DFT results

Within LAK, pyrite FeS2 in Pa-3 (on the r2SCAN structure) is found to have a computed band gap of 1.16 eV.
When Nd3Ni13B2 (phase not stated) is measured, the saturation moment per atom is 0.381 μB (4.2 K, at 9 T). Within B3LYP, Nd3Ni13B2 in #191 (remark: 4f moments left out) is found to have a magnetic moment of 0.12 μB/atom.
Experimentally, Cu2CdSnSe4 (I-42m) has a band gap of 0.94 eV (stannite, direct). Within r²SCANh, stannite copper cadmium tin selenide in #121 is found to have a computed least direct gap of 0.56 eV.
As measured, LaBr3 (P63/m) has a volume of 30.98 Å³/atom (diffraction). hexagonal lanthanum bromide was studied in BLYP, where its volume equals 35.2 Å³/atom.
Within HSE06, strontium thiogallate in #70 is found to have an electronic permittivity of 4.66.
scheelite-type sodium periodate in #88 was studied in r²SCAN, where its electronic permittivity equals 2.99.
K3B6O10Br in R3m (on the r2SCAN structure) was studied in LC-ωPBE, where its computed band gap equals 12.11 eV.
When YAlO3 (Pnma) is measured, a = 5.329, b = 7.37, c = 5.178 Å (single crystal, single-crystal X-ray diffraction, on the paper's own axes). Within B3LYP, YAP (yttrium orthoaluminate) is found to have a lattice constant a of 5.377 Å, a lattice constant b of 7.415 Å and a lattice constant c of 5.207 Å.
In experiments on Sr2MgSi2O7 (P-421m), the formation enthalpy is -921.74 kcal/mol (298 K). Sr-åkermanite (Sr2MgSi2O7) in P-421m was studied in LDA, where its formation energy equals -3.32 eV/atom.
Ba3ThSe7 in #44 was studied in r²SCANh, where its lattice constant a equals 5.848 Å, its lattice constant b equals 12.561 Å and its lattice constant c equals 9.608 Å.
In the lab, MgF2 (P42/mnm) shows a C33 of 201 GPa (single crystal), a C44 of 56.5 GPa (single crystal) and a C66 of 95.5 GPa (tetragonal, single crystal, 298 K). rutile magnesium fluoride was studied in revTPSS, where its elastic constant C33 equals 196 GPa, its elastic constant C44 equals 53.1 GPa and its elastic constant C66 equals 93.1 GPa.
Measurements on LuB2 (P6/mmm) find a volume of 11.26 Å³/atom (diffraction). Within MS2, AlB2-type lutetium diboride is found to have a volume of 11.0 Å³/atom.
In the lab, AgCl (Fm-3m) shows a volume of 21.33 Å³/atom (diffraction). rocksalt silver chloride in #225 was studied in SCAN, where its volume equals 21.1 Å³/atom.
As measured, Cs2HgSn3S8 (P212121) has a band gap of 2.72 eV (orthorhombic). Within DD-r²SCANH with spin-orbit coupling, Cs2HgSn3S8 in #19 (geometry from r2SCAN plus rVV10 nonlocal correlation) is found to have a computed band gap of 3.26 eV.
Experimentally, EuO (Fm-3m) has a C11 of 192 GPa (78 K) and a C12 of 42 GPa (ultrasonic velocity). Within r²SCANh, rocksalt europium monoxide is found to have an isotropic shear modulus of 64.2 GPa, an isotropic Young's modulus of 159 GPa, an isotropic Poisson's ratio of 0.239, an elastic constant C11 of 208 GPa, an elastic constant C12 of 48.0 GPa and an elastic constant C13 of 48.0 GPa.
Measurements on Sr(NO3)2 (Pa-3) find an electronic permittivity of 2.46. strontium nitrate in #205 was studied in r²SCAN0, where its electronic permittivity equals 2.36.
Experiment gives Be2B (Fm-3m) a = 4.663 Å (anti-fluorite, 298 K). Within optB88-vdW, antifluorite diberyllium boride is found to have a lattice constant a of 4.567 Å.
Measurements on LiInS2 (Pna21) find a band gap of 3.56 eV (295 K, optical transmittance). orthorhombic lithium thioindate was studied in PBE0, where its computed band gap equals 4.03 eV.
When Cd (P63/mmc) is measured, the C33 is 50.85 GPa (single crystal, 300 K), the C44 is 19.85 GPa (single crystal, 300 K) and the C66 is 36.5 GPa (hexagonal, single crystal). hcp cadmium was studied in LDA, where its elastic constant C33 equals 64.7 GPa, its elastic constant C44 equals 22.1 GPa and its elastic constant C66 equals 39.9 GPa.
A15 V3Sn in Pm-3n was studied in r²SCANh, where its spin moment of V equals 1.89 μB.
Within DD-r²SCANH with spin-orbit coupling, K3Ta2AsSe11 in #9 (geometry from r2SCAN plus rVV10 nonlocal correlation) is found to have a computed band gap of 2.19 eV.
L12 TmPt3 was studied in revPBE+D3 (remark: 4f moments left out), where its magnetic moment equals 0.00 μB/atom.
In the lab, YSi (Cmcm) shows a = 4.25 Å (on the paper's own axes). Within HSE06+D3, CrB-type yttrium monosilicide is found to have a lattice constant a of 4.214 Å, a lattice constant b of 10.385 Å and a lattice constant c of 3.761 Å.
Within PBEsol, Li2In2SiSe6 in #9 is found to have a formation energy of -0.73 eV/atom.
Measurements on BiNbO4 (Pnna) find a = 5.683, b = 11.717, c = 4.985 Å (diffraction, on the paper's own axes). Within RPBE, bismutocolumbite (bismuth niobate) is found to have a lattice constant a of 5.912 Å, a lattice constant b of 11.936 Å and a lattice constant c of 5.159 Å.
Measurements on CaSi2O5 (C2/c) find a bulk modulus of 178.2 GPa (titanite structure, A2/a, isothermal, high-pressure phase, K' fixed at 4, high-pressure X-ray diffraction). titanite-type CaSi2O5 in #15 was studied in RPBE, where its bulk modulus equals 151 GPa.
Within r²SCAN, cobalt ferrite in #74 is found to have a lattice constant a of 5.907 Å, a lattice constant b of 5.868 Å and a lattice constant c of 8.364 Å.
As measured, PbWO4 (I41/a) has an optical gap of 4.3 eV (exciton peak from polarized reflectivity). scheelite-type PbWO4 in I41/a (on the r2SCAN structure) was studied in r²SCAN0, where its computed band gap equals 5.40 eV.
LiNiPO4 in Pnma was studied in rev-vdW-DF2 (remark: in its own antiferromagnetic order), where its magnetic moment equals 0.00 μB/atom.
Experiment gives KAl3(SO4)2(OH)6 (R-3m) a volume of 9.32 Å³/atom (diffraction). KAl3(SO4)2(OH)6 in #166 was studied in r²SCAN+D3, where its volume equals 9.2 Å³/atom.
L12 ZrRh3 was studied in r²SCAN, where its cohesive energy equals 6.24 eV per atom.
Within QSGW with the vertex, cubic boron antimonide (structure relaxed at the r²SCAN level) is found to have a computed band gap of 1.38 eV.